compound & space group & method & V/N [Å^3/atom] & lab value \\
\hline
Li$_{4}$Au & I4/m, tetragonal & DFT (r2SCAN) & 16.0 & - \\
Li$_{2}$AgNaRb$_{4}$Te$_{4}$ & I-42m, tetragonal & hybrid DFT (HSE06) & 34.1 & - \\
Al$_{3}$Cu$_{2}$IrCo$_{2}$ & Pmm2, orthorhombic & PET-OMat-S (machine-learned potential) & 12.5 & - \\
SrCaPd2O6 & Amm2 & DFT (PBEsol) & 11.6 & - \\
Ru$_{5}$V$_{7}$ & Cmmm, orthorhombic & PET-MAD-S 1.6 (machine-learned potential) & 13.3 & - \\
MgGaAlSe3Te & P1 & hybrid DFT (HSE06) & 27.3 & - \\
AgSO$_{4}$ (silver(II) sulfate) & I-4, tetragonal & DFT-LDA & 12.8 & - \\
Ti$_{2}$HfO & Cmmm, orthorhombic & DFT (r2SCAN) & 14.5 & - \\
MgZrO$_{3}$ (magnesium zirconate) & Pnma, orthorhombic & DFT (r2SCAN) & 11.5 & - \\
Mg2Zn3S5 & I-4m2 & r²SCAN+D3(BJ) & 20.5 & - \\
ordered CdS$_{0.25}$Se$_{0.5}$Te$_{0.25}$ & I-42m, tetragonal & Stillinger-Weber (force field) & 28.4 & - \\
BaAg2Sn2 & Fmmm & hybrid DFT (HSE06) & 27.2 & BaAg2Sn2 (I4/mmm): volume = 26.26 Å³/atom (diffraction) \\
Sn$_{2}$NiAuBa & P4/nmm, tetragonal & SevenNet-l3i5 (machine-learned potential) & 24.4 & - \\
AlGa$_{8}$Ni$_{6}$ & R-3, rhombohedral & DFT (PBEsol) & 13.5 & - \\
MgBe2N2 & P-3m1 & hybrid DFT (HSE06) & 7.5 & volume = 7.70 Å³/atom (diffraction) \\
YMg$_{5}$ & P4/mmm, tetragonal & PET-MAD-S 1.6 (machine-learned potential) & 24.3 & - \\
Sn$_{2}$Sc$_{6}$N & Fm-3m, cubic & r²SCAN+D3(BJ)-ATM & 19.8 & - \\
Ga$_{2}$Ge$_{2}$O$_{7}$ & P2$_{1}$/c, monoclinic & hybrid DFT (HSE06) & 12.0 & - \\
V5CoPt4 & P4/mmm & SevenNet-0 (machine-learned potential) & 13.7 & - \\
Cd2Zn3S2Te3 & Cm & PET-MAD-S 1.6+D3(BJ) (machine-learned potential) & 26.7 & - \\
BiNi$_{2}$SbO$_{8}$ & Imm2, orthorhombic & CHGNet 0.3.0 (machine-learned potential) & 11.7 & - \\
rock-salt calcium oxide & - & SevenNet-0 (machine-learned potential) & 14.2 & volume = 13.97 Å³/atom (293 K, diffraction) \\
Zr$_{2}$HfN & Immm, orthorhombic & DFT (PBEsol) & 17.6 & - \\
MnAgIn2SeS3 & Cm & DFT (PBEsol) & 24.3 & - \\